{"compound": "GeZrO4", "space_group": "P-4m2", "method": "LAK", "remark": "doubtful: it includes the strain energy of another functional's geometry", "heat of formation [eV atom⁻¹]": -2.6}
{"compound": "AgCu2Al3", "space_group": "P4/mmm", "method": "revPBE", "remark": "doubtful: it includes the strain energy of another functional's geometry", "heat of formation [eV atom⁻¹]": -0.1}
{"compound": "LaAlO3", "space_group": "P3m1", "method": "GGA-PBE", "heat of formation [eV atom⁻¹]": -2.8, "lab value": "La2Al2O6 (R-3c): formation enthalpy -3588 kJ/mol (298 K)"}
{"compound": "InSn", "space_group": "P63/mmc", "method": "rev-vdW-DF2", "heat of formation [eV atom⁻¹]": 0.1}
{"compound": "MnHfSi", "space_group": "P63/mmc", "method": "GGA-PBEsol", "remark": "doubtful", "heat of formation [eV atom⁻¹]": -0.5}
{"compound": "HfNbSi2", "space_group": "Pmmm", "method": "GGA-PBE", "heat of formation [eV atom⁻¹]": -0.4}
{"compound": "LiNiO2", "space_group": "P4/mmm", "method": "GGA-PBEsol", "heat of formation [eV atom⁻¹]": -1.2, "lab value": "LiNiO2 (R-3m): formation enthalpy -593.2 kJ/mol, or -1.537 eV/atom (powder, 298 K, high-temperature oxide melt drop solution calorimetry)"}
{"compound": "Ge2BiSbSe5", "space_group": "R3m", "method": "rev-vdW-DF2", "heat of formation [eV atom⁻¹]": -0.3}
{"compound": "ordered W0.5Mo0.5N", "space_group": "P-6m2", "system": "P-6m2 order with 62% unlike pairs", "method": "GGA-PBE", "heat of formation [eV atom⁻¹]": -0.2}
{"compound": "ScGaO3", "space_group": "P63/mmc", "method": "SevenNet-0 (machine-learned potential)", "heat of formation [eV atom⁻¹]": -2.7}
{"compound": "ZnPbAl", "space_group": "P4mm", "method": "revTPSS", "remark": "doubtful: it includes the strain energy of another functional's geometry", "heat of formation [eV atom⁻¹]": 0.3}
{"compound": "ordered Sc0.5In0.5N", "space_group": "P-3m1", "method": "GGA-PBE", "heat of formation [eV atom⁻¹]": -0.8}